DFT results

FeCuCa2O3S (space group P4/nmm)
functional: HSE06
maximum spin magnetic moment on a single atom: 4.026 Bohr magnetons
experiment: FeCuCa2O3S (P-42m): ordered moment 3.78 μB (for Fe, 8 K, neutron powder diffraction)